Calculated properties

According to vdW-DF-cx, the chromium antimonide CrSb₂ in Pnnm (remark: not the ground state) has a density of states within about 0.4 eV of the Fermi level of 0.501 states/eV per atom, a spin polarisation near the Fermi level of -9.79 % and a largest spin moment on one atom of 2.948 μB. In experiments on it, the ordered moment is 1.94 μB (marcasite, for Cr, neutron diffraction). At the HSE06 level, the barium sulfide BaS in I4/mmm (+1% biaxial strain in the (001) plane) shows a calculated widest gap near the Fermi level of 3.003 eV and a calculated gap between filled and empty levels of 3.003 eV. In experiments on unstrained BaS (Fm-3m), the band gap is 3.81 eV (an indirect gap, at an unstated temperature).